DFT results

Calculations on HfTiNbN3 (#107) (-1.5% biaxial strain parallel to (110)) with GGA-PBEsol yield a volume of 10.2 Å³ per atom. Calculations on EuMnSb2 (I4/mmm) with GGA-PBE (remark: not the ground state) yield a largest spin moment on one atom of 6.510 μB. With PBE+D3(BJ), we obtain for 2H-WSe2 (P63/mmc) (-3% biaxial strain in the (0001) plane) an energy relative to the unstrained cell of 28.13 meV/atom and a mean in-plane stress, positive in tension of -7.899 GPa. With GGA-PBE, we obtain for NiSi (Pm-3m) (on the lattice of NiGa) a mean distance to the nearest neighbour of 2.529 Å and a mean distance from the Si site to its 8 nearest neighbours of 2.529 Å. With HSE, we obtain for LiAgMn2O4 (#10) (in the ferromagnetic phase) a largest spin moment on one atom of 3.765 μB. With HSEsol, we obtain for lead zirconium oxide (#38) (-1.2% biaxial strain parallel to (001)) a calculated band gap of 3.60 eV. With GLLB-SC, we obtain for GeSi2O6 (#5) a mean electron effective mass of 0.58 electron masses. With GGA-PBE, we obtain for In2AlNSb2 (#119) a density of states within about 0.2 eV of the Fermi level of 0.334 states/eV per atom. With LDA, we obtain for YSc2InN4 (I-4m2) a mean electron effective mass of 0.26 electron masses. Calculations on Au2AsPO8 (C2) (+0.5% biaxial strain in the (001) plane) with SevenNet-l3i5 (machine-learned potential) yield an energy relative to the unstrained cell of 0.113 meV/atom and a mean in-plane stress, positive in tension of 0.228 GPa. Calculations on NbSi3C2Ge2 (#156) with GFN1-xTB (tight binding) (remark: without LO-TO splitting) yield a highest zone-center phonon frequency of 871 cm⁻¹. With r²SCAN, we obtain for zirconium(III) nitride (#194) (-1% biaxial strain parallel to (11-20)) a calculated band gap of 0.00 eV. As measured, unstrained ZrN (phase not stated) has a band gap of 0 eV (metallic, no gap). With GGA-PBE, we obtain for Sc2LuAl3O9 (Cmmm) a density of 5.511 g/cm³, a mean distance to the nearest neighbour of 1.927 Å, a lattice constant a of 5.176 Å, a lattice constant b of 15.61 Å, a lattice constant c of 3.654 Å and a mean distance from the Lu site to its 20 nearest neighbours of 2.835 Å. Calculations on CdZn3O4 (#115) with PBEsol+D3 yield a calculated smallest direct gap of 0.197 eV. Experiment gives CdZn3O4 (alloy, P63mc) a band gap of 2.46 eV (film, near-band-edge luminescence). Calculations on cesium monoxide (#166) (-1% biaxial strain parallel to (0001)) with LDA yield a volume of 29.3 Å³ per atom. When unstrained Cs2O (R-3m) is measured, the volume is 33.10 Å³/atom (diffraction). With SCAN, we obtain for a 2D form of stannous iodide an ionization potential of 5.99 eV.